First-principles data

Task: estimate the DFT (PBEsol) result for tetragonal Ca₄Co₄BC₃ in I4mm.
Answer: volume 15.4 Å³ per atom

Task: estimate the DFT (r2SCAN) result for monoclinic lanthanum gallium antimonide (La₄GaSb) in C2/c.
Answer: volume 31.6 Å³ per atom

In the lab, bulk RhPdO2 (R-3m) shows a band gap of 0 eV (metallic, no gap).
Q: What does DFT (r2SCAN) give for the (101̄0) face of RhPdO₂ delafossite (5.2 Å thick layer)?
A: The calculated band gap is 0.00 eV.

Q: What does hybrid DFT (HSE06) give for the (110) face of tetragonal Nb-Ni-Al compound NbNi₂Al₃ in P4/mmm (8.1 Å thick layer)?
A: The density of states within about 0.2 eV of the Fermi level is 0.405 states/eV per atom.

Task: estimate the DFT (r2SCAN) result for trigonal titanium hafnium niobium carbide (TiHf₄NbC₆) in P3m1.
Answer: density of states within about 0.4 eV of the Fermi level 0.189 states/eV per atom

Q: What does DFT (PBEsol) give for the (110) face of orthorhombic La₄SbSe₂S in Imma (15.2 Å thick layer)?
A: The surface energy is 0.56 J/m².

Task: estimate the DFT (r2SCAN) result for the V(Y)⁰ defect (site 4 of 4) in hexagonal Y-Co-In compound Y₈CoIn₃ in P6₃mc (simulation box of 24 atoms).
Answer: largest shift of a host atom 0.488 Å

Task: estimate the DFT (PBEsol) result for monoclinic lanthanum silver oxide (La₃AgO₆) in P2/m.
Answer: bulk modulus 121 GPa

Q: What does r2SCAN+SOC give for the (100) face of tetragonal strontium palladium zinc germanide (SrPdZnGe₂) in I4̄m2 (8.5 Å thick layer) (remark: doubtful)?
A: The density of states within about 0.2 eV of the Fermi level is 0.391 states/eV per atom.

Q: What does DFT (r2SCAN) give for the Ag(Pd)⁰ defect in tetragonal Ca-Pd-Ag compound CaPd₂Ag₄ in I4/mmm (relative to the pure elements, supercell of 28 atoms)?
A: The formation energy is 0.30 eV.

Q: What does DFT (r2SCAN) give for the (110) face of tetragonal La-Cu compound La₃Cu in P4/mmm (10.3 Å thick layer)?
A: The calculated band gap is 0.00 eV.

Q: What does DFT (r2SCAN) give for the (100) face of monoclinic ordered Ta₀.₅Nb₀.₅Ge₂ in C2/m (8.5 Å thick layer)?
A: The work function is 4.26 eV.

Task: estimate the hybrid DFT (HSE06) result for the (112̄0) face of rhombohedral Y-Ru-Cu-Zn compound Y₄RuCu₂Zn in R3̄m (4.9 Å thick layer).
Answer: density of states within about 0.2 eV of the Fermi level 0.666 states/eV per atom

Task: estimate the SevenNet-0 (machine-learned potential) result for orthorhombic Bi₃SbSeTe₅ in Imm2.
Answer: formation energy -0.11 eV per atom

Task: estimate the optB88-vdW result for Ni4Cu3 in I4/mmm.
Answer: density of states within about 0.2 eV of the Fermi level 1.182 states/eV per atom, spin polarisation near the Fermi level -65.03 % and largest spin moment on one atom 0.452 μB

Task: estimate the DFT (r2SCAN) result for the Cr(V) defect in A15 V₃Si (8.33% Cr doping) (remark: doubtful: the cells may differ in a second way, such as a distortion that only some of them made, so their differences needn't come from the stated change).
Answer: mean distance from the doped site to its 14 nearest neighbours 2.695 Å